Crystal, Space group, Case, Functional, Remark, Result, observed
InS, R3m, -, PBE+D3(BJ), without LO-TO splitting, highest phonon wavenumber at q = 0 (without LO–TO splitting) 289 cm-1, "InS (Pnnm): highest zone-centre phonon = 317.6 cm⁻¹ (single crystal, 300 K, Raman scattering)"
Mg2BiTaN4, I-4m2, -, PET-OMat-S (machine-learned potential), -, lowest ω_opt(Γ) (< 0 if imaginary) -216.9 cm-1, -
Sc2CuGa8, P4/mmm, in the Lu2CuGa8 lattice, PBE, -, mean density of states in a window of roughly ±0.4 eV centred on E_F 0.410 states/eV per atom, -
HfTi2ZrN4, P2/m, -, PET-OMat-S (machine-learned potential), -, polycrystalline shear modulus in the Voigt-Reuss-Hill approximation 141.9 GPa; Young's modulus (Voigt–Reuss–Hill average) 358.1 GPa; ν_H 0.261; longitudinal wave speed c_L in a polycrystal 7.367 km/s; S-wave velocity of the polycrystalline material 4.188 km/s; elastic-constant Debye temperature T_D 626.9 K, -